DFT results

Q: What does sX-LDA give for Ge5H10N2Te2 (C2/c) (at 6 gigapascals)?
A: The theoretical Eg is 2.22 eV.

Q: What does DFT-LDA give for Al2Mg3P4 (C2/c) (at 6 gigapascals)?
A: The theoretical Eg is 1.07 eV.

Q: What does HSE give for Ge3Se5Sn3Te (C2/m)?
A: The theoretical Eg is 0.00 eV.

Task: estimate the r²SCAN result for Ba3Mn2O9Sc (P-3m1) (remark: not the ground state).
Answer: theoretical Eg 0.00 eV

Task: estimate the BEEF-vdW result for AgIn3NiRh (Amm2) (-1% equibiaxial strain in (001)).
Answer: theoretical Eg 0.00 eV

Task: estimate the HSE result for Co6Si4Ti (P-6m2) (at 8 gigapascals).
Answer: theoretical Eg 0.00 eV

Q: What does HSE give for Bi2O10Te3 (C2/c) (-2.25% biaxial strain in (001), no Poisson relaxation)?
A: The theoretical Eg is 3.86 eV.

Task: estimate the DD-PBE0 result for N (nitrogen) (P63/mmc) (at 1.5 gigapascals).
Answer: theoretical Eg 13.22 eV
Measurements on N2 (Pa-3) find an optical gap of 8.5 eV (film, 6 K, VUV absorption).

Task: estimate the HSE result for Cs3FO4Se (I4/mcm).
Answer: theoretical Eg 6.16 eV

Q: What does SCAN give for HgPbSe4Sn2 (Imma) (Imma atomic arrangement with 62% mixed pairs)?
A: The theoretical Eg is 0.00 eV.

Q: What does ωB97X give for hexagonal germania?
A: The theoretical Eg is 10.55 eV.
Measurements on it find a band gap of 6.6 eV (hexagonal, quartz type).

Task: estimate the HSE result for 2H-silicon carbide (B4-type starting model).
Answer: theoretical Eg 3.18 eV
Experiment gives SiC (P63mc) a band gap of 3.2 eV (2H).

Task: estimate the r2SCANh result for Sc4In4Te7Se (R3m).
Answer: theoretical Eg 0.21 eV

Q: What does r2SCAN+D3(BJ) give for Al3Cu2 (P-3m1) (+1.6% equibiaxial strain in (10-10))?
A: The theoretical Eg is 0.00 eV.

Task: estimate the rSCAN result for O9Pb3Ti2Zr (P4/mmm) (at 3 gigapascals).
Answer: theoretical Eg 1.95 eV

Task: estimate the HSE06+D3(BJ) result for S8O (octasulfur monoxide) (Pca21) (at 8 gigapascals).
Answer: theoretical Eg 2.73 eV